Simulation summary

PBEsol predicts that the thorium germanide ThGe in Fm-3m, #225 has a V/N of 27.2 Å^3/atom. As measured, ThGe (Fm-3m) has a volume of 27.45 Å³/atom (diffraction).
r2SCAN predicts that Cu2PSe3 in Imm2, #44 has a V/N of 20.6 Å^3/atom.
r2SCAN+rVV10 gives Mg3Hg12RuSe16 in Cm a V/N of 27.7 Å^3/atom.
r2SCAN+rVV10 predicts that SnZnAg2Te2S2 in Fmm2, #42 has a V/N of 26.8 Å^3/atom.